Simulation summary

According to r²SCAN, GaAlIn2Se6 (space group P1) (ε_[001] = +0.75%, uniaxial) (remark: doubtful) has a hole effective mass m_h* harmonically averaged over directions of 0.462 m₀. At the r²SCAN level, In9AgNi5 (space group P31m) shows a volume of 18.3 Å3/atom. According to PBEsol, Mn2S3 (space group R-3c) ((0001) biaxial strain, ε_∥ = -1.5%, ε_⊥ = 0) has a near-Fermi-level density of states (DOS, window half-width ≈ 0.2 eV) of 0.548 states/eV per atom, a maximum local spin moment of 1.935 μB, a strain energy E_s of 5.723 meV per atom and an average in-plane stress (σ_xx + σ_yy)/2 (tensile > 0) of -3.956 GPa. According to r²SCAN, Sr2CoAl (space group R3m) has a volume of 31.9 Å3/atom. According to HSE06+D3(BJ), Zr2VS4Te2 (space group Cm) (+4.5% shear strain between [010] and [001]) has a maximum local spin moment of 1.810 μB. According to r²SCAN, SnFe3Ge (space group R-3m) (parallel magnetic moments) has a total magnetic moment per atom of 1.42 μB per atom. At the r²SCAN level, Ti2Nb3Cu5 (space group P4/mmm) shows a crystallographic density D_x of 7.931 g/cc, a mean nearest-neighbor separation of 2.708 Å, a cell parameter a of 2.746 Å, a unit-cell parameter c of 19.21 Å and a mean distance between the copper site and the 14 closest atoms of 2.890 Å. According to HSE06, Ca2SnO4 (space group Pbam) (-1.5% biaxial strain in the (010) plane) has a volume of 12.9 Å3/atom. In the lab, unstrained Ca2SnO4 (Pbam) shows a volume of 13.02 Å³/atom (diffraction). At the HSE06 level, CsYO2 (space group P63/mmc) (at 10 GPa) shows a calculated direct band gap of 4.521 eV. According to r²SCAN, TaGaO4 (space group C2/m) has a mean distance between the tantalum site and the 6 closest atoms of 2.013 Å. According to PBEsol, MnK2Br4 (space group I4/mmm) (remark: not the ground state) has a volume of 31.8 Å3/atom. At the LDA level, Sc5Ga3N7P (space group P3m1) shows a calculated bandgap energy of 0.00 eV. According to HISS, MnCs2F4 (space group I4/mmm) (remark: not the ground state) has a bulk elastic modulus of 35 GPa. According to HSE06+D3(BJ), W2VSnS8 (space group Imm2) (-0.75% biaxial strain in the (010) plane) (remark: doubtful: the cells may be in different spin or electronic states, so their differences needn't come from the stated change) has a total magnetic moment per atom of 0.10 μB per atom. According to HSE06, In3Ru (space group P42/mnm) (ε_[100] = -0.5%, uniaxial) has a calculated direct band gap of 1.102 eV, a strain energy E_s of 0.306 meV per atom and a uniaxial stress (tension positive) of -0.656 GPa. According to PET-OMat-S (machine-learned potential), Ru3W (space group Imm2) has a bulk elastic modulus of 274 GPa. According to MS-PBEl, Bi2Mn2Ra (space group I4/mmm) (remark: not the ground state) has a near-Fermi-level density of states (DOS, window half-width ≈ 0.2 eV) of 0.739 states/eV per atom, a spin polarisation in the vicinity of the Fermi level of -49.82 % and a maximum local spin moment of 4.059 μB. According to PBEsol, NiCo3Zr2Si4 (space group P-4m2) has a near-Fermi-level density of states (DOS, window half-width ≈ 0.2 eV) of 0.667 states/eV per atom, a spin polarisation in the vicinity of the Fermi level of 7.29 %, a maximum local spin moment of 0.373 μB, a magnetocrystalline anisotropy energy (MAE, easy axis positive) of 0.000 meV per atom, a magnetocrystalline anisotropy energy density (positive for an easy axis) of 0.006 MJ/m³ and an orbital magnetic moment of the most magnetic element of 0.009 μB. At the rigid-ion Morse (force field) level, BaGe4O9 (space group P321) (ε_biax = +0.8% in the (11-20) plane) shows a strain energy E_s of 0.841 meV per atom and an average in-plane stress (σ_xx + σ_yy)/2 (tensile > 0) of 1.190 GPa. According to HSE06, C4H12Cl2CoN20 (space group P4nc) has a calculated bandgap energy of 4.67 eV. At the LDA level, Cd6S2Se3Te (space group Cm) (ε_biax = -0.8% in the (001) plane) shows a strain energy E_s of 0.713 meV per atom and an average in-plane stress (σ_xx + σ_yy)/2 (tensile > 0) of -0.519 GPa. At the PBEsol level, CsAuTe (space group Cmcm) (remark: without LO-TO splitting) shows a highest optical phonon frequency at Γ of 193 1/cm. According to r²SCAN, Sc3Sb2Te (space group P63/mmc) (ε_[1-100] = +2%, uniaxial) has a strain averaged over the two transverse directions of -0.556 %. At the r²SCAN+D3(BJ)-ATM level, Ge2H4O2SSe (space group Pc) (at 1 GPa) shows a calculated bandgap energy of 2.54 eV. According to SCAN0, chalcopyrite GaCuS2 (space group I-42d) (ε_[110] = -1%, uniaxial) has a calculated bandgap energy of 3.10 eV. As measured, unstrained GaCuS2 (chalcopyrite, I-42d) has a band gap of 2.43 eV. According to WC, NbV5 (space group P-3m1) (-2% uniaxial strain along [0001]) has a near-Fermi-level density of states (DOS, window half-width ≈ 0.2 eV) of 1.612 states/eV per atom. At the AM05 level, PdWZr6 (space group I4/mmm) (remark: doubtful: it includes the strain energy of another functional's geometry) shows a ΔE_f of -0.10 eV per atom. At the r²SCAN level, CoPtNi2Cu4 (space group I4mm) shows a ΔE_f of 0.03 eV per atom. At the HSE06+D3 level, CH4P2Te (space group P21212) (P = 0.5 GPa) shows a cell parameter a of 4.043 Å, a b of 9.884 Å, a unit-cell parameter c of 6.915 Å, a crystallographic density D_x of 2.471 g/cc and a mean nearest-neighbor separation of 1.532 Å. According to PBE+U, WNiMn2O6 (space group R3) has a volume of 11.5 Å3/atom. At the r²SCAN level, InBaP (space group P63/mmc) shows a near-Fermi-level density of states (DOS, window half-width ≈ 0.2 eV) of 0.459 states/eV per atom. At the HSEsol level, Mo5Al (space group Cmmm) (ε_biax = -1.5% in the (010) plane) shows a volume of 14.8 Å3/atom.